PbSi2N4 in Cc was studied in PBE, where its hole effective mass (harmonic mean over directions) equals 1.260 mₑ.

Ba7Fe2Al2Si9 in Fmm2 was studied in PBE, where its net spin moment equals 0.0 μ_B/atom.

ScB5P6 in No. 38 was studied in PBE+D3(BJ), where its calculated density equals 2.538 g/cm^3, its mean NN distance equals 1.901 Å, its unit cell dimension a equals 6.242 Å, its unit-cell edge length b equals 3.249 Å, its c-axis length equals 18.38 Å and its Sc-site bond length averaged over the 3 nearest neighbours equals 2.327 Å.

Hf2Si3C4Ge in No. 160 was studied in rev-vdW-DF2, where its calculated density equals 6.825 g/cm^3, its mean NN distance equals 2.004 Å, its unit cell dimension a equals 3.192 Å, its c-axis length equals 46.49 Å and its d_avg (Hf site to first-shell neighbours) equals 2.125 Å.

Within PBEsol, KO3Cl in No. 62 (remark: without LO-TO splitting) is found to have a highest phonon wavenumber at q = 0 (without LO–TO splitting) of 959 cm^-1. Experimentally, KO3Cl (P21/m) has a highest zone-centre phonon of 982 cm⁻¹ (Raman).

Within PBE, Zr2GeSiO8 in No. 119 is found to have an atomic volume of 12 Å^3/atom.

Within PET-OMat-S (machine-learned potential), wurtzite cadmium telluride is found to have an atomic volume of 36 Å^3/atom. As measured, CdTe (F-43m) has a volume of 34.01 Å³/atom (diffraction).

A 2D sheet of Bi2Te2S (+1.2% uniaxial strain along a shortest lattice vector) was studied in PET-OMat-S (machine-learned potential), where its lowest optical phonon frequency at Γ (imaginary shown as negative) equals 33.89 cm^-1.